CsRbPt3S4 (Cmcm); DFT (PBEsol); average electron effective mass: 1.00 m0
HfWSi (P3m1, trigonal); DFT (PBEsol); formation energy per atom: 0.0 eV atom⁻¹
ScAlN2 (P-3m1, trigonal); DFT-LDA; computed minimum vertical band gap: 1.252 eV
Al2PAs (P3m1), +0.5% uniaxial strain along [11-20]; GFN1-xTB (tight binding); E_strained − E_unstrained: 0.151 meV per atom; axial stress under uniaxial loading (tensile positive): 0.447 GPa
CaNi4O8 (R-3m, rhombohedral), -3.6% biaxial strain in the (0001) plane, other dimensions held; DFT (PBE); net magnetic moment μ: 0.1 μ_B/atom
sodium bismuth titanate (NaBiTi2O6) (I-42m, tetragonal); DFT (PBE); atomic volume: 12 A^3/atom
Sc2GeHfO7 (Cm, monoclinic); DFT (r2SCAN); mass density: 5.060 g/cm^3; mean nearest-neighbor separation: 1.876 Å; unit cell dimension a: 6.602 Å; lattice parameter b: 8.788 Å; cell parameter along the c axis: 5.233 Å; lattice angle β of the conventional cell: 101.7 deg
HgZnSe2 (P3m1), on the lattice of HgZnS2; SevenNet-0 (machine-learned potential); lowest zone-center optical phonon frequency (negative if imaginary): 23.33 cm-1
PtSn4 (Ccce, orthorhombic), -2.4% biaxial strain in the (001) plane; DFT (PBE); average DOS within approximately ±0.2 eV of the Fermi level: 0.309 states/eV per atom
Mn2CoNi (Pmmm, orthorhombic), +2.4% biaxial strain in the (010) plane; DFT (PBE); longest center-to-vertex distance in the Co coordination polyhedron: 2.575 Å; out-of-plane strain normal to (010): -2.145 %
HfTi3O8 (Pm, monoclinic), -1% biaxial strain in the (001) plane; GFN1-xTB (tight binding) (remark: doubtful: it relaxed to a cell whose proportions differ from the given one's by over 8%); atomic volume: 16 A^3/atom
Li2TaSbO6 (R3, rhombohedral); PET-OMat-S (machine-learned potential); lowest zone-center optical phonon frequency (negative if imaginary): 151.1 cm-1
Mo (Im-3m); DFT (PBE); K_0: 260 GPa; vs observed: bulk modulus 267 GPa
alpha-cesium lead iodide; PET-MAD-S 1.6 (machine-learned potential); atomic volume: 51 A^3/atom; vs observed: CsPbI3 (Pnma): volume 44.51 Å³/atom (295 K, diffraction)
Pb4HgSnTe6 (P-3m1); r²SCAN+rVV10; atomic volume: 33 A^3/atom
Ni6GaBi (Pmm2, orthorhombic), +4.5% biaxial strain in the (010) plane; PET-OMat-S (machine-learned potential); atomic volume: 13 A^3/atom